Computed values

Eu3Ag3Sb4 (I-43d, #220)
functional: PBE+U
net magnetic moment μ: 0.0 μB/atom

TmN (Fm-3m), +3.6% shear strain between [001] and [110]
functional: PBE
net magnetic moment μ: 1.0 μB/atom

CaFe4Sb12 skutterudite
functional: r2SCAN
net magnetic moment μ: 0.1 μB/atom

PdNi2 (Immm, #71)
functional: PBE
net magnetic moment μ: 0.6 μB/atom

ordered Hf0.5Ti0.5Cl3 (P312, #149), at 3 gigapascals
functional: LDA
net magnetic moment μ: 0.2 μB/atom

MoFeNi2 (Pmmm, #47), biaxial ε∥ = +2%, (001) plane
functional: PBEsol
net magnetic moment μ: 0.0 μB/atom

K2CoZn2O4 (C2/c, #15)
functional: r2SCAN
net magnetic moment μ: 0.0 μB/atom

SrCaMn2O6 (P4/mmm, #123)
functional: PBE
remark: not the ground state
net magnetic moment μ: 0.6 μB/atom

NaB2VO6 (Pmn21)
functional: PBE+U
net magnetic moment μ: 0.0 μB/atom

SrCaRu2O6 (I-42m, #121)
functional: optB88-vdW
net magnetic moment μ: 0.4 μB/atom

PtCo2Ni (P3m1, #156), [1-100] axis strained uniaxially by -1.6%
functional: PBE
net magnetic moment μ: 1.1 μB/atom

Pd4Co2Si3 (Amm2, #38)
functional: PBEsol
net magnetic moment μ: 0.1 μB/atom

Li5Mn3P4O16 (Pm, #6)
functional: PBE+U
net magnetic moment μ: 0.5 μB/atom

Sr2TiFeO6 (P4/mmm), on the lattice of Sr2RuFeO6
functional: HSEsol
net magnetic moment μ: 0.4 μB/atom

MnFe2Pd3 (P4/mmm, #123), applied [001]–[100] shear of +3%
functional: WC
net magnetic moment μ: 1.8 μB/atom

ZrMoS4 (P2/m)
functional: LDA
net magnetic moment μ: 0.0 μB/atom

CuNi (R-3m, #166), in the PdNi lattice
functional: PW91
net magnetic moment μ: 0.1 μB/atom

Sr5ScMn2O10 (I4/mmm)
functional: PBE+U
net magnetic moment μ: 0.4 μB/atom

EuGa2P2 (P2/m, #10)
functional: PBE+U
net magnetic moment μ: 1.4 μB/atom

RuCoNiAl (F-43m, #216)
functional: PW91
net magnetic moment μ: 0.5 μB/atom

Ba2FeSnO6 (Pmmm, #47)
functional: PBEsol
net magnetic moment μ: 0.4 μB/atom

KFe2BiAs (I4mm, #107), biaxial ε∥ = +0.75%, (100) plane
functional: PBEsol
net magnetic moment μ: 0.7 μB/atom

Sr2MgReO6 (Fm-3m, #225), applied [001]–[110] shear of +6.75%
functional: PBE
net magnetic moment μ: 0.1 μB/atom

HfFe (P-6m2, #187)
functional: PBE
net magnetic moment μ: 0.0 μB/atom

Mn3GaN (Pm-3m, #221), +1.5% (001) biaxial strain, out-of-plane dimension fixed
functional: LDA
net magnetic moment μ: 0.6 μB/atom

FeRu (Pm-3m, #221), biaxial ε∥ = -1%, (001) plane
functional: PBE
net magnetic moment μ: 0.0 μB/atom

NaMnVF6 (P4_2nm, #102), biaxial ε∥ = -0.5%, (001) plane
functional: r2SCAN
net magnetic moment μ: 0.8 μB/atom

Ru4PtCu4Al3 (Cm), +2% biaxial strain in the (001) plane
functional: PBE
net magnetic moment μ: 0.1 μB/atom

MgFe2O4 (I4_1/amd, #141), [100] axis strained uniaxially by -2.4%
functional: HSE06
net magnetic moment μ: 0.0 μB/atom
measured: unstrained MgFe2O4 (alloy, Fd-3m): saturation moment per atom = 0.1668 μB (10 K, magnetometry to 90 kOe)

ScBi2FeO6 (R3, #146), +2.4% (0001) biaxial strain, out-of-plane dimension fixed
functional: PBEsol
net magnetic moment μ: 0.5 μB/atom

TiMnMoO7 (P-1, #2)
functional: r2SCAN
net magnetic moment μ: 0.3 μB/atom

LaFe3B4O12 (R32, #155)
functional: PBEsol
remark: not the ground state
net magnetic moment μ: 0.8 μB/atom